r2SCAN predicts that rhombohedral CaGe₂As₂ [R3̄m, #166] has a formation enthalpy of -0.47 eV atom⁻¹.
In the lab, NbC (Fm-3m) shows a formation enthalpy of -0.72 eV/atom (298 K). r2SCAN+rVV10 gives rock-salt niobium monocarbide a formation enthalpy of -0.67 eV atom⁻¹.
r2SCAN gives orthorhombic scandium trifluoride [Pnma, #62] a shear modulus of elasticity of 55.9 GPa and a Young's modulus E of 140 GPa.
Experiment gives LaNbO4 (C2/c) a band gap of 4.35 eV (monoclinic fergusonite, powder, UV-vis diffuse reflectance). HSE06 gives fergusonite lanthanum niobate [C2/c, #15] a computed smallest valence-to-conduction band separation at the same k-point of 5.43 eV.
r2SCAN gives orthorhombic PtYGe [Pnma, #62] a V/N of 19.4 A^3/atom.
r2SCAN predicts that orthorhombic Ir₄Ni₂Lu₃B₃ [C222, #21] has a spin polarization of the current (negative for minority spin) of 0.0 %, a min. plasma freq. over all directions of 2.09 eV, a largest principal plasma frequency of 3.18 eV, a ρλ product of 21.3 10⁻¹⁶ Ω m², a best-axis ρλ product of 14.3 10⁻¹⁶ Ω m² and a resistivity scaling figure of merit ρ0 × λ (worst axis) of 31.3 10⁻¹⁶ Ω m².
As measured, Sb2O3 (Pccn) has an optical gap of 3.3 eV (orthorhombic). HSE06 predicts that orthorhombic antimony(III) oxide [Pccn, #56] has a computed bandgap of 3.19 eV.
When Y2O2S (P-3m1) is measured, the static permittivity is 18 (approximate). r2SCAN predicts that hexagonal yttrium oxysulphide [P6₃/mmc, #194] has a static εr of 13.0.
isotropic Eliashberg theory in PBEsol gives rhombohedral TiCuS₂ [R3m, #160] a superconducting Tc within the isotropic approximation to Eliashberg theory of 3.1 K.
r2SCAN+rVV10 predicts that rhombohedral ordered Sr₀.₅Ca₀.₅TiO₃ [R3, #146] (spin-restricted) has a computed bandgap of 2.87 eV.
HSE06 predicts that rhombohedral SnRe₃As₆ [R3̄m, #166] has a computed smallest valence-to-conduction band separation at the same k-point of 0.91 eV and a computed band gap in the presence of spin-orbit coupling of 0.93 eV.
r2SCAN predicts that orthorhombic TaSm₃O₇ [Ama2, #40] has a ρ_calc of 7.98 g cm⁻³ and an energy relative to the most stable decomposition products of -26 meV/atom.